DFT results

Task: estimate the PET-MAD-S 1.6 (machine-learned potential) result for a 2D sheet of Ga₂PbGeTe₂ in C2/m (layer count 1) (remark: doubtful: it includes the strain energy of another functional's geometry).
Answer: formation energy -0.20 eV atom⁻¹

Task: estimate the PBE result for Pt₃CoHf₂Si₄ in Cm (remark: doubtful: it includes the strain energy of another functional's geometry).
Answer: formation energy -0.73 eV atom⁻¹

As measured, BaH2 (Pnma) has a formation enthalpy of -179 kJ/mol (at 298 K, by solution calorimetry).
Task: estimate the PBEsol result for BaH2 in Pnma.
Answer: formation energy -0.53 eV atom⁻¹

Task: estimate the SevenNet-0 (machine-learned potential) result for a 2D sheet of GaIn₅Te₅Se.
Answer: formation energy -0.37 eV atom⁻¹

Task: estimate the SevenNet-0 (machine-learned potential) result for Ti₂ZnMgO₆ in R3.
Answer: formation energy -2.71 eV atom⁻¹

Task: estimate the PBEsol result for Ti₃Mg₂O₈ in C2/m (remark: doubtful: it includes the strain energy of another functional's geometry).
Answer: formation energy -3.04 eV atom⁻¹

Task: estimate the PBE+D3(BJ) result for GaAl₂Se₂S in Cm.
Answer: formation energy -0.69 eV atom⁻¹

Task: estimate the MACE-MPA-0 (machine-learned potential) result for Ru₃Sc₂ZrP₃ in Amm2.
Answer: formation energy -1.15 eV atom⁻¹

Q: What does PET-MAD-S 1.6+D3(BJ) (machine-learned potential) give for Al₆GaYIn₄N₁₂ in P1?
A: The formation energy is -1.03 eV atom⁻¹.

In experiments on Ni2B (I4/mcm), the formation enthalpy is -63.8 kJ/mol (tetragonal, 298 K).
Task: estimate the r2SCAN result for dinickel boride in I4/mcm.
Answer: formation energy -0.29 eV atom⁻¹

Q: What does r2SCAN give for Nb₃Ta₃CN₂ in P3?
A: The formation energy is -0.95 eV atom⁻¹.

As measured, GaSb (F-43m) has a formation enthalpy of -43.9 kJ/mol (298 K).
Q: What does MACE-MPA-0+D3(BJ) (machine-learned potential) give for wurtzite gallium(III) antimonide?
A: The formation energy is -0.12 eV atom⁻¹.

Q: What does PET-OMat-S (machine-learned potential) give for Sn₂AgCu₂Co₃ in Pmm2?
A: The formation energy is 0.14 eV atom⁻¹.

Task: estimate the LDA result for a sheet of Sn3ZnO4 in Pmm2 (1 layer) (remark: doubtful: it relaxed to a cell whose proportions differ from the given one's by over 8%).
Answer: formation energy -1.33 eV atom⁻¹

Task: estimate the LAK result for Y2TaNbO8 in P1 (remark: doubtful: it includes the strain energy of another functional's geometry).
Answer: formation energy -3.49 eV atom⁻¹

In the lab, NaO4Cl (Cmcm) shows a formation enthalpy of -92.18 kcal/mol (orthorhombic, 298 K).
Q: What does PBEsol give for orthorhombic NaO4Cl in Cmcm?
A: The formation energy is -0.68 eV atom⁻¹.

Task: estimate the MACE-MPA-0 (machine-learned potential) result for AgKO₂ in P2₁/c.
Answer: formation energy -0.70 eV atom⁻¹

Task: estimate the PBE result for Cr₂NiTe₄ in C2/m.
Answer: formation energy -0.16 eV atom⁻¹

Task: estimate the PBE result for a sheet of Nb2TaMoS4Se4.
Answer: formation energy -0.90 eV atom⁻¹

Task: estimate the PBEsol result for Ge₄Bi₃SbTe₁₀ in Pm.
Answer: formation energy -0.09 eV atom⁻¹

Task: estimate the PBEsol+D3(BJ) result for Ca₂PbF₆ in P3̄m1 (remark: doubtful: it includes the strain energy of another functional's geometry).
Answer: formation energy -3.60 eV atom⁻¹

Task: estimate the PET-MAD-S 1.6+D3(BJ) (machine-learned potential) result for ZrHf₃S₈ in P2/m.
Answer: formation energy -1.90 eV atom⁻¹

Task: estimate the PET-OMat-S (machine-learned potential) result for Zn₂STe in P3m1.
Answer: formation energy -0.57 eV atom⁻¹

Q: What does MACE-MPA-0 (machine-learned potential) give for NiPdIr₂Si₃Ge in Pm?
A: The formation energy is -0.52 eV atom⁻¹.